Calculated properties

YPtP (P63/mmc) / r2SCAN / calculated band gap: 0.00 eV
RbNa2B6O10Cl (P212121) / r2SCAN / calculated band gap: 5.79 eV
MnGa₂AlSe₆ (C2/c, monoclinic) / HSE06 / calculated band gap: 0.00 eV
La₂AsO₂ (I4/mmm, tetragonal) / r2SCAN / calculated band gap: 0.00 eV
tetragonal SrTiO₃ / HSE06 / calculated band gap: 3.39 eV; vs lab value: band gap 3.26 eV (perovskite, single crystal, 3 K, optical absorption)
Cs₂GdScS₄ (P3̄m1, trigonal) / HSE06 / calculated band gap: 2.87 eV
Mg₃Ga₂S₆ (R3, rhombohedral) / HSE06 / calculated band gap: 3.21 eV
LaCoS3 (Pnma) / HSE06 / calculated band gap: 0.79 eV
Li₂PbVCl₆ (R3, rhombohedral) / HSE06 / calculated band gap: 3.78 eV
Cm₅O₄(SeO₃)₂Br₃ (C2/m, monoclinic) / r2SCAN / calculated band gap: 3.10 eV
AuCl₂ (P1̄, triclinic) / r2SCAN+rVV10 / calculated band gap: 0.82 eV
MgHfCl6 (P-31c) / r2SCAN+rVV10 / calculated band gap: 4.52 eV
CrGeS₃ (R3̄, rhombohedral) / HSE06 / calculated band gap: 2.49 eV
CaMgF₄ (C2/c, monoclinic) / HSE06 / calculated band gap: 9.29 eV
C₁₉H₁₀O₃ (P1̄, triclinic) / r2SCAN+rVV10 / calculated band gap: 1.95 eV
Mn₂Zn₅ (C2/c, monoclinic) / r2SCAN / calculated band gap: 0.00 eV